DFT results

Within DFT-HSE06, a neutral Vac_Cl center (6-fold site) in Li6VCl8 in #225 (30-atom cell) is found to have a calculated largest eigenvalue gap in the neighborhood of the Fermi level of 2.260 eV, a calculated gap between the highest occupied and lowest unoccupied levels of 0.969 eV, a total spin magnetic moment of the cell of 6.992 μ_B and a maximum site-projected spin moment of 2.656 μ_B.
Within HSEsol, a neutral V_O center (site 1 of 4) in ordered TiGe0.5Si0.5O4 in #5 (24-atom cell) is found to have a calculated largest eigenvalue gap in the neighborhood of the Fermi level of 4.645 eV and a calculated gap between the highest occupied and lowest unoccupied levels of 4.645 eV.
A Bi_Ge center (site 1 of 3) in ordered Ge0.75Si0.25O2 in #3 (1 in 6) was studied in DFT-HSE06 (remark: doubtful: the run may have ended in a false, metastable or unconverged electronic or spin state), where its calculated largest eigenvalue gap in the neighborhood of the Fermi level equals 1.892 eV, its calculated gap between the highest occupied and lowest unoccupied levels equals 0.000 eV, its total spin magnetic moment of the cell equals 0.000 μ_B and its maximum site-projected spin moment equals 0.000 μ_B.
A neutral O_i center in InGa2Al3As6 in #1 (24-atom cell) was studied in DFT-PBE, where its calculated largest eigenvalue gap in the neighborhood of the Fermi level equals 0.712 eV and its calculated gap between the highest occupied and lowest unoccupied levels equals 0.712 eV.
ordered Ge0.5Si2.5N4 in #6 was studied in HSE06@PBE, where its calculated largest eigenvalue gap in the neighborhood of the Fermi level equals 5.516 eV and its calculated gap between the highest occupied and lowest unoccupied levels equals 5.516 eV.
A neutral V_I center (site 2 of 2) in TaCl2I2 in #71 (30-atom cell) was studied in HSE06@PBE (remark: doubtful), where its calculated largest eigenvalue gap in the neighborhood of the Fermi level equals 0.963 eV.
Within DFT-PBE, Ge substituting for Al (site 2 of 4) in YGaAl4N6 in Cm (1 in 8) is found to have a calculated largest eigenvalue gap in the neighborhood of the Fermi level of 1.938 eV and a calculated gap between the highest occupied and lowest unoccupied levels of 0.000 eV.
A neutral Cr_Pb center (5-fold site) in phoenicochroite (CrPb2O5) (32-atom cell) was studied in DFT-HSE06 (remark: doubtful), where its calculated largest eigenvalue gap in the neighborhood of the Fermi level equals 1.955 eV. When CrPb2O5 (C2/m) is measured, the band gap is 2.4 eV (film, spectral photoconductivity).
A neutral V_In center in InGaAlN3 in #44 (30-atom cell) was studied in HSE06@PBE, where its calculated largest eigenvalue gap in the neighborhood of the Fermi level equals 0.656 eV, its calculated gap between the highest occupied and lowest unoccupied levels equals 0.567 eV, its total spin magnetic moment of the cell equals 3 μ_B and its maximum site-projected spin moment equals 0.234 μ_B.
A neutral In_P center in In3PAs2 in #119 (under -1.5% of biaxial strain in the (001) plane, 30-atom cell) was studied in revPBE, where its calculated largest eigenvalue gap in the neighborhood of the Fermi level equals 0.224 eV and its calculated gap between the highest occupied and lowest unoccupied levels equals 0.000 eV. Experiment gives undoped In3PAs2 (alloy, F-43m) a band gap of 0.7 eV (0 K, transmission edge and photoluminescence).
Within DFT-PBEsol, Zn substituting for Na (next to 6 Li, 1 Se and 3 Te) in Na2Li2TeSe in R3m (7.14% Zn) is found to have a calculated largest eigenvalue gap in the neighborhood of the Fermi level of 2.035 eV and a calculated gap between the highest occupied and lowest unoccupied levels of 0.000 eV.
seifertite (SiO2) in #60 was studied in PBE+D3(BJ), where its calculated largest eigenvalue gap in the neighborhood of the Fermi level equals 5.363 eV and its calculated gap between the highest occupied and lowest unoccupied levels equals 5.363 eV. Measurements on SiO2 (quartz, P3121) find a band gap of 9.0 eV (approximate).
ordered Sc0.75In0.25N in #139 was studied in DFT-HSE06, where its calculated largest eigenvalue gap in the neighborhood of the Fermi level equals 1.638 eV and its calculated gap between the highest occupied and lowest unoccupied levels equals 1.638 eV.
Within DFT-HSE06, Cd3Be3S5Se in #156 is found to have a calculated largest eigenvalue gap in the neighborhood of the Fermi level of 2.724 eV and a calculated gap between the highest occupied and lowest unoccupied levels of 2.724 eV.
Within LAK, a neutral V_N center (next to 2 Ge, 1 Si and 1 Sn) in ordered Ge1.5SnSi0.5N4 in #166 (28-atom cell) is found to have a calculated largest eigenvalue gap in the neighborhood of the Fermi level of 1.977 eV and a calculated gap between the highest occupied and lowest unoccupied levels of 0.000 eV.
A neutral Al_Nb center in AlNbO4 in #119 (30-atom cell) was studied in DFT-r2SCAN, where its calculated largest eigenvalue gap in the neighborhood of the Fermi level equals 2.058 eV and its calculated gap between the highest occupied and lowest unoccupied levels equals 0.897 eV.